First-principles data

| Crystal | Symmetry | Functional | Result | experiment |
|---|---|---|---|---|
| monoclinic LiBO$_{2}$ | - | an optimally tuned hybrid | calculated E$_{gap}$ 9.67 eV | optical gap 7.56 eV (vacuum-UV transmission cutoff) |
| YSb2O4Cl | P4212 | r²SCAN | calculated density 5.36 g/cm3; E$_{compound}$ − E$_{competing}$ phases -39 meV atom⁻¹; atomisation energy per atom 4.97 eV per atom | - |
| GaAl(BO$_{3}$)$_{2}$ | R$\bar{3}$ | DD-r2SCANH with spin-orbit coupling | excess of the smallest direct bandgap over the fundamental bandgap at the DD-r2SCANH level 0.00 eV | - |
| hexagonal Laves phase ScOs$_{2}$ | - | r²SCAN | r2SCAN resistivity of a square wire of width 8 nm at room temperature 38.2 μΩ cm | - |
| SrZnBiH | P4/nmm | HSE06 | formation energy -0.53 eV per atom | - |
| La$_{2}$CuSbSe$_{5}$ | Pnma | r²SCAN | high-frequency dielectric constant 12.89 | - |
| SiO$_{2}$ | Ia$\bar{3}$ | r²SCAN | formation energy -3.00 eV per atom | SiO2 (cristobalite): formation enthalpy -909.5 kJ/mol, or -3.142 eV/atom (298 K, marked uncertain) |
| CuTe$_{2}$ | Pa$\bar{3}$ | LDA | net magnetization 0.00 μB/atom | - |